Volume, by material and method

C4H14CoN2O6P2 (C2/c)
- calculated, r2SCAN+rVV10: 9.16 Å³/atom
- expt.: 9.47 Å³/atom (293 K, diffraction)

C6H7N3O2 (P21/c)
- calculated, r2SCAN+rVV10: 8.85 Å³/atom
- expt.: 9.12 Å³/atom (200 K, diffraction)
- expt.: 9.44 Å³/atom (296 K, diffraction)
- expt.: 9.18 Å³/atom (298 K, diffraction)

YAlGe (Cmcm)
- calculated, PET-OMAD-S (machine-learned potential): 19.8 Å³/atom
- calculated, PBE: 20.51 Å³/atom
- calculated, r2SCAN: 20.27 Å³/atom
- calculated, HSE06: 22.45 Å³/atom
- calculated, AM05: 21.66 Å³/atom
- calculated, SevenNet-l3i5 (machine-learned potential): 20.59 Å³/atom
- calculated, PBEsol: 19.84 Å³/atom
- calculated, LDA: 19.2 Å³/atom
- expt.: 20.31 Å³/atom (diffraction)

paracelsian (BaAl2Si2O8)
- calculated, r2SCAN: 14.4 Å³/atom
- expt.: 14.31 Å³/atom (diffraction)
- expt.: 14.35 Å³/atom (diffraction)
- expt.: 14.35 Å³/atom (diffraction)